First-principles data

crystal, symmetry, case, functional, remark, result, experiment
HfVN2, Pmmn, -, MACE-MPA-0 (machine-learned potential), -, lowest optical-branch frequency at the BZ center (negative for an imaginary mode) 83.59 cm-1, -
SnHfO4, "P-4m2, no. 115", -, r2SCAN meta-GGA, -, atomic volume 11.2 A^3/atom, -
ZrSiO4, "Cmmm, no. 65", -, DFT-LDA, -, atomic volume 10.1 A^3/atom, ZrSiO4 (I41/amd): volume 10.94 Å³/atom (diffraction)
Hf3S3Te2Se, "P31m, no. 157", -, PBE+D3(BJ), doubtful, D(E) averaged from about 0.2 eV below to about 0.2 eV above EF 0.098 states/eV per atom, -
MgZn2O3, P63mc, -, LAK, doubtful: it includes the strain energy of another functional's geometry, total energy minus that of the P3m1 configuration in which 33% of pairs are unlike -0.333 meV per atom, -
PbMn7O12, "Im-3, no. 204", -, PBE+U, -, net spin moment 1.35 μB per atom, -
cinnabar CdTe, -, using the HgTe cell parameters, DFT (PBEsol), -, incompressibility 35 GPa, "unstrained CdTe (zincblende, F-43m): bulk modulus 42.5 GPa (ultrasonic)"
TaMoS2Se2, "P-6m2, no. 187", -, rSCAN, -, D(E) averaged from about 0.2 eV below to about 0.2 eV above EF 0.420 states/eV per atom, -